Formula  Space group  Case  Theory  Result  measured
FeSbS  P2<sub>1</sub>/c  -  HSE06  theoretical E<sub>g</sub>^dir 1.70 eV; bandgap calculated with spin–orbit coupling (SOC) 1.33 eV  -
CaMoO<sub>4</sub>  F-43m  -  r2SCAN  shear modulus 5 GPa; Young's modulus E 15 GPa  CaMoO4 (I41/a): shear modulus 39.84 GPa (293 K, Hill average from single-crystal elastic constants), Young's modulus 103 GPa
Ba<sub>2</sub>Pd(AsO<sub>4</sub>)<sub>2</sub>  C2/m  -  r2SCAN+rVV10  volumetric mass density 4.88 g cm⁻³; energy relative to competing phases 35 meV atom⁻¹; E<sub>coh</sub> 4.95 eV per atom  -
Sr<sub>4</sub>Cu<sub>2</sub>O<sub>7</sub>  P2<sub>1</sub>/c  -  r2SCAN+U+rVV10  atomic volume 14 A^3/atom  -
double perovskite NaLa<sub>2</sub>RuO<sub>6</sub>  -  -  the RPA on the spins' coupling (on r2SCAN+U's orbitals)  FM stabilisation energy in the random-phase approximation (RPA) -5 meV per magnetic atom  -
beta-FeB  -  -  r2SCAN+DMFT at 600 K with a fixed double counting, paramagnetic  DMFT bandgap E<sub>g</sub> in the PM phase 0.0 eV  band gap 0 eV (a metal, no gap)
(100)-oriented MnOs surface  Pm-3m  -  r2SCAN  surface energy σ 2.9 J/m2  -
Ga<sub>2</sub>AlPSe<sub>3</sub>  Cm  -  r2SCAN+rVV10  volumetric mass density 4.44 g cm⁻³; energy relative to competing phases 26 meV atom⁻¹; E<sub>coh</sub> 3.79 eV per atom  -
CsAsCl4  P21  -  r2SCAN  volumetric mass density 2.87 g cm⁻³; energy relative to competing phases 44 meV atom⁻¹; E<sub>coh</sub> 2.79 eV per atom  -
(010)-oriented Fe<sub>7</sub>Al<sub>12</sub> surface  P-1  -  PBEsol  surface energy σ 2.0 J/m2  -
Hf<sub>5</sub>CoSn<sub>3</sub>  P6<sub>3</sub>/mcm  -  r2SCAN  atomic volume 20 A^3/atom  -
Ba5Mn5O14  Ama2  -  r2SCAN  bulk modulus 105 GPa  -
H3PO4  R3  -  r2SCAN+rVV10  atomic volume 10 A^3/atom  H3PO4 (P212121): volume 8.20 Å³/atom (295 K, diffraction)
SrIn2O4  Pnma  (100) surface  r2SCAN  surface energy σ 1.2 J/m2  -
Th3PbC2  P63/mmc  -  the RPA on the volume (on r2SCAN's orbitals)  RPA atomic volume 23.36 A^3/atom  -
(331)-oriented SiTe surface  Fm-3m  -  r2SCAN+rVV10  surface energy σ 0.5 J/m2  -